{"formula": "FeCl3", "sg": "P1", "case": "Te substituting for Cl (site 3 of 6), 1 in 24", "xc": "r2SCAN+D3(BJ)", "total spin magnetic moment of the cell [Bohr magnetons]": 1, "maximum site-projected spin moment [Bohr magnetons]": 3.807}
{"formula": "Ag₅Al₄", "sg": "I4/mmm", "case": "neutral interstitial C (Cᵢ), 27-atom cell, Al-rich growth conditions", "xc": "PBEsol", "formation energy E_f [eV]": 2.0}
{"formula": "Zr₂PdAl", "case": "(110) film, around 11 angstroms thick, outermost aluminum swapped out for indium", "xc": "HSE06", "theoretical bandgap [eV]": 0.0}
{"formula": "MoPt₅Cu₄", "sg": "P4/mmm", "xc": "PBEsol", "bulk modulus B [GPa]": 236}
{"formula": "Fe₃Al₂Si₃", "sg": "P1̄", "xc": "HSE06", "theoretical widest gap in the density of states around E_F [eV]": 1.061, "theoretical HOMO-LUMO gap [eV]": 1.061, "observed": "band gap 0.18 eV (polycrystal, Arrhenius plot of resistivity)"}
{"formula": "Zr3Nb2N5", "sg": "C2/m", "case": "neutral H interstitial, 30-atom cell", "xc": "rev-vdW-DF2", "DOS near E_F (about ±0.4 eV) [states/eV per atom]": 0.305}
{"formula": "Co₂Ni₂Ge₃Si₅", "sg": "Cm", "xc": "HSE06", "formation energy per atom [eV/atom]": -0.2}
{"formula": "YSc₃Pt₄Ag₄", "sg": "Cm", "xc": "r2SCAN", "formation energy per atom [eV/atom]": -0.8}
{"formula": "chalcopyrite CuAlSe2", "sg": "I-42d", "case": "Li substituting for Al, 1 in 8", "xc": "r2SCAN+D3(BJ)-ATM", "remark": "doubtful: it includes the strain energy of another functional's geometry", "substitution energy E_sub [eV]": 0.8}
{"formula": "Bi₂AsTe(101̄0) slab", "sg": "R3̄m", "case": "3.9 Å thick film", "xc": "HSE06", "remark": "doubtful: it includes the strain energy of another functional's geometry", "E_surf [J/m²]": 0.3}
{"formula": "NiBiTe", "sg": "P3m1", "xc": "PBEsol", "bulk modulus B [GPa]": 57}
{"formula": "WC-type hafnium monosulfide", "sg": "P6̄m2", "case": "P-for-S substitution (PS), 1 out of 18", "xc": "r2SCAN", "length of lattice vector a [Å]": 3.398, "c-axis length [Å]": 3.437, "average distance from the dopant site to its 6 nearest neighbors [Å]": 2.597, "lattice volume change on a per-atom basis [%]": 0.380}
{"formula": "ZnGaBi", "sg": "F4̄3m", "case": "neutral Ga monovacancy (VGa), 24 atoms per supercell", "xc": "optB88-vdW", "theoretical HOMO-LUMO gap [eV]": 0.000}
{"formula": "ScZrTi₂P₂", "sg": "I4mm", "case": "neutral P monovacancy (VP) (next to 4 Sc, 4 Ti and 1 Zr), 30 atoms per supercell", "xc": "mBEEF", "DOS near E_F (about ±0.4 eV) [states/eV per atom]": 0.737}
{"formula": "Pd8Cu2In", "sg": "C2/m", "case": "(001) surface, 11.8 Å film", "xc": "HSEsol", "WF [eV]": 4.8}
{"formula": "Ga₂Se₂Te", "sg": "I4₁md", "case": "Hg-for-Ga substitution (HgGa), 1 out of 16", "xc": "PBEsol", "substitution energy E_sub [eV]": 1.5}